Calculated properties

Au1 In1 Ni8 Sn2 (P3m1), under 4 GPa pressure
functional: DFT-HSE06
calculated band gap: 0.0 eV

Mg2 Pd1 Ru1 Zn1 (Imm2)
functional: MACE-MPA-0 (machine-learned potential)
remark: doubtful: it relaxed to a cell whose proportions differ from the given one's by over 8%
bulk modulus: 77 GPa

B1 cadmium(II) oxide, biaxially strained by -2% in the (001) plane
functional: DFT-HSE06
calculated band gap: 0.8 eV
expt.: unstrained CdO (Fm-3m): optical gap = 2.3 eV

Al2 Ca1 O5 Pb1 (Cm)
functional: DFT-PBEsol
energy of formation: -2.6 eV per atom

C₂₀H₁₇N₃O₃ (P1), under 2 GPa pressure
functional: HSE06+D3
lattice constant a: 5.218 Å
lattice constant b: 8.760 Å
lattice constant c: 9.118 Å
density: 1.546 g/cm³
mean distance to the nearest neighbour: 1.135 Å
shortest distance from H to its first shell of neighbours: 1.051 Å
expt.: C20H17N3O3 (P1): a = 5.707, b = 8.886, c = 9.503 Å (single crystal, 293 K, single-crystal X-ray diffraction, on the paper's own axes)

Hf1 Ir1 Ni1 (Cmcm)
functional: SevenNet-0 (machine-learned potential)
shear modulus (Hill average): 37.12 GPa
Young's modulus (Hill average): 104.7 GPa
Poisson's ratio (Hill average): 0.411
longitudinal speed of sound in a polycrystal: 4.028 km/s
transverse speed of sound in a polycrystal: 1.568 km/s
elastic Debye temperature: 211.2 K

Ag2 Au3 In1 (C2)
functional: mBEEF
calculated band gap: 0.0 eV

Ba1 O3 Sn2 (C2/c), under 0.5 GPa pressure
functional: DFT-HSE06
longest distance from Sn to its first shell of neighbours: 2.098 Å
change in volume: -1.270 %

Cu2 Se3 Si1 (Cc)
functional: DFT-r2SCAN
shear modulus (Hill average): 31.84 GPa
Young's modulus (Hill average): 83.22 GPa
Poisson's ratio (Hill average): 0.307
longitudinal speed of sound in a polycrystal: 4.668 km/s
transverse speed of sound in a polycrystal: 2.464 km/s

Ba2 Ca1 Mo1 O6 (C2/m)
functional: DFT-r2SCAN
volume: 15 Å³ per atom
expt.: Ba2 Ca1 Mo1 O6 (Fm-3m): volume = 14.71 Å³/atom (diffraction)

Cu1 Fe3 Ni7 Pt1 (Pmmm)
functional: DFT-HSE06
density of states within about 0.4 eV of the Fermi level: 0.263 states/eV per atom
spin polarisation near the Fermi level: -28.40 %
largest spin moment on one atom: 3.580 μB

body-centered cubic yttrium, under 2 GPa pressure
functional: DFT-r2SCAN
lattice constant a: 4.001 Å
density: 4.609 g/cm³
mean distance to the nearest neighbour: 3.465 Å
mean distance from the Y site to its 8 nearest neighbours: 3.465 Å
expt.: Y (β, bcc, Im-3m) at ambient pressure: a = 4.11 Å (high-temperature phase), density = 4.25 g/cm³ (high-temperature phase)

ordered Mg₀.₆Cd₀.₄S (R3m)
functional: r2SCAN+rVV10
hole mass (harmonic mean over directions): 0.840 m_e

rock-salt CsF (Fm-3m)
functional: GW (G0W0 from PBE)
calculated smallest direct gap: 8.546 eV

Ru1 Si1 Zr1 (Pnma), uniaxially strained by +2.4% along [001], zero transverse strain
functional: BEEF-vdW
density of states within about 0.4 eV of the Fermi level: 0.550 states/eV per atom

Co4 Mo1 Pt1 (F4̄3m), biaxially strained by +1% in the (001) plane
functional: DFT (LDA)
energy relative to the unstrained cell: 3.621 meV/atom
mean in-plane stress, positive in tension: 4.883 GPa

O7 V2 Y2 (Fd3̄m), under 1.5 GPa pressure
functional: DFT-PBEsol
volume: 11 Å³ per atom

Ca1 Cd2 O3 (Cmmm)
functional: DFT-r2SCAN
volume: 15 Å³ per atom

Al1 As2 Bi1 Ga2 (P3m1)
functional: DFT-PBEsol
elastic constant C44: 23.46 GPa
Poisson's ratio (Hill average): 0.295
longitudinal speed of sound in a polycrystal: 4.032 km/s
transverse speed of sound in a polycrystal: 2.173 km/s
elastic Debye temperature: 245.0 K

S1 Se5 Ti2 V1 (P3m1), sheared by +4.5% between the [112̄0] and [11̄00] axes
functional: HSE06+D3(BJ)
calculated band gap: 0.0 eV

ordered Ba₃Si₀.₅Ge₀.₅O (I4̄2m), uniaxial strain ε = +3% along [110]
functional: DFT-HSE06
calculated band gap: 0.3 eV

wolframite-type manganese molybdate
functional: SCAN
net moment: 0.8 μB per atom

FeV2TeS5 (Cm), on the lattice of FeNb2TeS5
functional: DFT (LDA)
net moment: 0.2 μB per atom

NaRhBr6 (R-3)
functional: DFT-r2SCAN
energy of formation: -0.7 eV per atom

cubic perovskite cesium lead trichloride, uniaxial strain ε = +3% along [110]
functional: DFT-PBEsol
calculated band gap: 1.8 eV

Al5 As4 In2 P3 (R3m)
functional: DFT-r2SCAN
lattice constant a: 4.035 Å
lattice constant c: 69.39 Å
density: 3.856 g/cm³
mean distance to the nearest neighbour: 2.446 Å
shortest distance from Al to its first shell of neighbours: 2.356 Å
longest distance from Al to its first shell of neighbours: 2.467 Å

C₁₄N₂H₆SeS (P1), under 3 GPa pressure
functional: rVV10
lowest optical phonon at the zone centre (negative if imaginary): 62.55 cm⁻¹

ordered Ta₀.₇₅Nb₀.₂₅FeCoGa (P4̄3m), under 4 GPa pressure
functional: PET-OMat-S (machine-learned potential)
volume: 13 Å³ per atom

CoPtCuAl6 (P4mm)
functional: MACE-MPA-0 (machine-learned potential)
lowest optical phonon at the zone centre (negative if imaginary): 80.59 cm⁻¹

Ag1 Cu1 Sn1 Y1 (F4̄3m), at the lattice parameters of YAgCuPb
functional: DFT-r2SCAN
remark: doubtful
mean Fermi velocity: 8.607 10⁵ m/s

Al2 Ba1 O6 Zr1 (R3̄)
functional: DFT-PBEsol
static permittivity: 14

Mg1 Pd5 Sn1 (P4/mmm)
functional: DFT-PBEsol
remark: without LO-TO splitting
top optical phonon: 257 cm⁻¹